GW (G0W0 from r2SCAN) predicts that α-PbO (space group P4/nmm) (start: r²SCAN) has a calculated band gap of 2.09 eV. In the lab, it shows a band gap of 1.94 eV (300 K, optical absorption).